Simulation summary

Task: estimate the GGA-PBEsol result for ordered In$_{0.5}$Ga$_{0.5}$P in Pmn2$_1$, No. 31.
Answer: formation energy from the elements -0.29 eV per atom

Task: estimate the optB88-vdW result for CdSnSb$_2$ in P3m1, No. 156.
Answer: formation energy from the elements 0.02 eV per atom

As measured, AlPt (P213) has a formation enthalpy of -47.95 kcal/mol (298 K).
Task: estimate the MACE-MPA-0 (machine-learned potential) result for CsCl-type AlPt.
Answer: formation energy from the elements -0.93 eV per atom

Q: What does GGA-PBE give for Al$_3$Sc$_4$N$_7$ in C2/m, No. 12?
A: The formation energy from the elements is -1.52 eV per atom.

Q: What does GGA-PBEsol give for TaMoCo2 in Pmmm?
A: The formation energy from the elements is -0.06 eV per atom.

Task: estimate the LDA result for ordered Mg$_{0.25}$Cd$_{0.25}$Zn$_{0.5}$O in P3m1, No. 156.
Answer: formation energy from the elements -1.75 eV per atom

Task: estimate the LDA result for a 2D sheet of alpha-tin monoxide in P4/nmm, No. 129 (1 monolayer).
Answer: formation energy from the elements -1.28 eV per atom

Q: What does LDA give for GaNbS$_2$Se$_2$ in Pm, No. 6 (remark: doubtful: it includes the strain energy of another functional's geometry)?
A: The formation energy from the elements is -0.67 eV per atom.

Q: What does LDA give for Hf$_3$Zn$_2$CoGa$_3$ in P$\bar{6}$, No. 174 (remark: doubtful: it includes the strain energy of another functional's geometry)?
A: The formation energy from the elements is -0.43 eV per atom.

As measured, RhGe (Pnma) has a formation enthalpy of -110 kJ/mol (by direct synthesis calorimetry).
Task: estimate the PET-OMat-S (machine-learned potential) result for RhGe in Pnma.
Answer: formation energy from the elements -0.53 eV per atom

Task: estimate the r²SCAN result for a sheet of BN in P-6m2 (1 layer) (remark: doubtful: it includes the strain energy of another functional's geometry).
Answer: formation energy from the elements -1.40 eV per atom

Task: estimate the GGA-PBE result for Cs$_2$MnHgF$_6$ in Fm$\bar{3}$m, No. 225.
Answer: formation energy from the elements -2.38 eV per atom

Q: What does GGA-PBEsol give for Sc3B5As4P4 in Pm?
A: The formation energy from the elements is -0.34 eV per atom.

Task: estimate the PBE+D3 result for ordered Cs$_{0.5}$Rb$_{0.5}$O in Imm2, No. 44 (remark: doubtful: it includes the strain energy of another functional's geometry).
Answer: formation energy from the elements -1.08 eV per atom

Q: What does LDA give for Ni2Cu3 in C2/m (remark: doubtful: it includes the strain energy of another functional's geometry)?
A: The formation energy from the elements is 0.01 eV per atom.

When CaB6 (Pm-3m) is measured, the formation enthalpy is -28.6 kcal/mol (298 K).
Q: What does GGA-PBEsol give for CaB6 in Pm-3m (remark: doubtful: it includes the strain energy of another functional's geometry)?
A: The formation energy from the elements is -0.39 eV per atom.

Task: estimate the PBE+D3(BJ) result for Sn$_2$Si$_6$C$_7$Ge in P3m1, No. 156 (remark: doubtful: it includes the strain energy of another functional's geometry).
Answer: formation energy from the elements 0.21 eV per atom

Q: What does r2SCAN+rVV10 give for a 2D sheet of InSbSTe$_2$ in R3m, No. 160 (1 monolayer) (remark: doubtful: it includes the strain energy of another functional's geometry)?
A: The formation energy from the elements is -0.27 eV per atom.

As measured, SrSi2 (I41/amd) has a formation enthalpy of -120.9 kJ/mol, or -0.4177 eV/atom (298 K, Knudsen effusion mass spectrometry and weight loss).
Task: estimate the AM05 result for SrSi2 in P4132 (remark: doubtful: it includes the strain energy of another functional's geometry).
Answer: formation energy from the elements -0.45 eV per atom

Task: estimate the rev-vdW-DF2 result for a 2D sheet of CdMnCl$_4$ in C2/m, No. 12 (1 monolayer).
Answer: formation energy from the elements -1.14 eV per atom

Q: What does GGA-PBE give for lithium osmate in R$\bar{3}$c, No. 167 (remark: doubtful: it includes the strain energy of another functional's geometry)?
A: The formation energy from the elements is -1.37 eV per atom.

Task: estimate the LDA result for WGeSi in I4mm, No. 107 (remark: doubtful: it includes the strain energy of another functional's geometry).
Answer: formation energy from the elements -0.16 eV per atom

Q: What does r2SCAN+rVV10 give for a 2D sheet of HfSnS$_2$Se$_2$ in Pm, No. 6 (1 monolayer) (remark: doubtful: it includes the strain energy of another functional's geometry)?
A: The formation energy from the elements is -0.98 eV per atom.

Task: estimate the r²SCAN result for ThBiSe in P4/nmm.
Answer: formation energy from the elements -1.28 eV per atom

Q: What does GGA-PBEsol give for In$_6$WO$_{12}$ in R$\bar{3}$, No. 148?
A: The formation energy from the elements is -1.78 eV per atom.

Q: What does GGA-PBEsol give for SnSi$_2$CGe$_2$ in Imm2, No. 44?
A: The formation energy from the elements is 0.18 eV per atom.

As measured, AlSb (F-43m) has a formation enthalpy of -50.2 kJ/mol.
Q: What does PET-MAD-S 1.6+D3(BJ) (machine-learned potential) give for AlSb in F-43m?
A: The formation energy from the elements is -0.22 eV per atom.

Q: What does GGA-PBE give for BaSrBi in Imm2, No. 44?
A: The formation energy from the elements is -0.77 eV per atom.

Q: What does PBE+D3(BJ) give for ordered BiSbSe$_{1.5}$Te$_{1.5}$ in C2/m, No. 12?
A: The formation energy from the elements is -0.25 eV per atom.

Task: estimate the PBE+D3(BJ) result for TiSnF$_8$ in Cmmm, No. 65.
Answer: formation energy from the elements -2.83 eV per atom

Q: What does LDA give for MoPI in P6$_3$mc, No. 186 (remark: doubtful: it includes the strain energy of another functional's geometry)?
A: The formation energy from the elements is -0.22 eV per atom.

Task: estimate the PET-OMat-S (machine-learned potential) result for a 2D sheet of SnPbPt$_2$S$_3$Se$_5$.
Answer: formation energy from the elements -0.31 eV per atom